Calculated properties

Calculations on B4O5F2 (P1) (pH: 7) with a Pourbaix diagram (r2SCAN+rVV10, with tabulated energies of ions and oxides) yield an aqueous decomposition free energy ΔG_pbx at 1.23 V and pH 7 of 0.36 eV/atom, a fraction of atoms, not counting oxygen and hydrogen, that pass into solution or the gas phase at pH 7 and a potential of 1.23 V of 100 % and a V(O-containing solid products)/V(parent) at pH 7, E = 1.23 V of 0.0.